Calculated properties

[MN12-SX] ordered Mg₀.₅Hg₀.₅SiAs₂ [I4̄, tetragonal]: computed band gap = 1.55 eV
[HSE06] TaNiRhZn [I-4m2], on the lattice of TaIrRhZn: computed band gap = 0.00 eV
[HSE06] TaNiCuSi₂ [I4̄m2, tetragonal]: computed band gap = 0.00 eV
[HSE06] BaSnN2 [P4/nmm]: computed band gap = 1.02 eV
[rVV10] ordered Ti₀.₂₅Zr₀.₇₅S₀.₂₅Se₁.₇₅ [P3m1, trigonal] (remark: doubtful: the gap is so narrow that the bands may be crossed or inverted): computed band gap = 0.05 eV
[HSE06] InGa₂P₂As [I4̄m2, tetragonal], under an applied pressure of 1.5 GPa: computed band gap = 1.72 eV
[HSE06] Ag2In2Se3S [C2]: computed band gap = 1.12 eV
[LDA] Sn₅Pb₃Si₂ [Cm, monoclinic], cell parameters taken from Sn₅Ge₃Si₂: computed band gap = 0.00 eV
[WC] Al₂Se₅ [I4/m, tetragonal]: computed band gap = 1.61 eV
[r2SCAN0] Cd3SnS2Te2 [P3m1], at 6 GPa: computed band gap = 1.55 eV
[PBEsol] KLi₂LaP₂ [P3̄m1, trigonal]: computed band gap = 1.09 eV
[HSE06] YScHf [I4mm, tetragonal]: computed band gap = 0.00 eV
[r2SCAN+rVV10] In3GaSe2S2 [R3m], at 4.5 GPa: computed band gap = 1.22 eV
[HSE06] Ca₄Cl₅F₃ [Pm, monoclinic]: computed band gap = 6.50 eV
[M08-HX] BaCu₂TiS₃Se [P1, triclinic]: computed band gap = 4.58 eV
[revM06] SiP [P3̄m1, trigonal], ε_biax = -2% in the (0001) plane: computed band gap = 2.33 eV; vs experimental value: unstrained SiP (Cmc21): band gap = 1.71 eV